Calculated properties

At the r2SCAN level, Rb$_4$SnO$_4$ (#19) shows a magnetic moment of 0.00 μB per atom.

According to r2SCAN, Ba$_2$C$_{12}$HF (#156) (remark: the magnetic order is undecided) has a maximum atomic magnetic moment μ$_{max}$ of 0.06 μB, a μ_0M_s of 0.04 T and a spin polarization ratio at the Fermi energy (absolute value) of 24 %.

According to r²SCAN+rVV10, Li2Cd3GeTe3SeS2 (P1) has a crystal density of 4.95 g/cc and an E$_{coh}$ per atom of 3.02 eV per atom.

At the r2SCAN level, Y$_7$In$_3$N$_2$ (#65) shows an incompressibility of 77 GPa.

At the HSE06 level, pre-perovskite lead titanium oxide (#87) shows an average volume per atom of 14.8 A^3/atom. Measurements on it find a volume of 14.65 Å³/atom (293 K, diffraction).

According to r2SCAN, Ag$_3$Au$_3$In (#40) has a crystal density of 13.52 g/cc, a formation energy ΔE$_{cp}$ relative to the most competing phases of 34 meV/atom and a DOS(E$_F$) of 0.27 per eV per atom.

According to r2SCAN, the (1 0 2) surface of chalcopyrite GaAlP$_2$ has a VBM depth below vacuum of 5.77 eV.

At the r2SCAN level, the (110) surface of TaAlSi (Fdd2) shows a surface energy per unit area of 2.08 J/m^2.

According to r²SCAN+rVV10, Zr$_2$Co$_2$SnTe (#160) has a maximum directional lattice thermal conductivity at room temperature from the Boltzmann transport equation with r2SCAN of 17.32 W/mK.

According to at 0 K, r²SCAN, KNa$_3$Ta$_4$Si$_8$O$_{28}$ (#1) has a max. clamped EO coefficient r$_{ij}$ of 0.64 pm/V, a maximum ratio of clamped n³r to the dielectric constant in the field direction of 0.26 pm/V and a clamped (n³r)_max of 3.4 pm/V.

At the r²SCAN with the gap of HSE06, with independent particles level, RbBaYSe$_3$ (#12) shows an imaginary refractive index k of the film at 193 nm of 1.44 and a Re(ñ) of the film at 193 nm of 2.23.

According to r2SCAN, disodium tetraborate (#110) has a theoretical energy gap of 6.39 eV.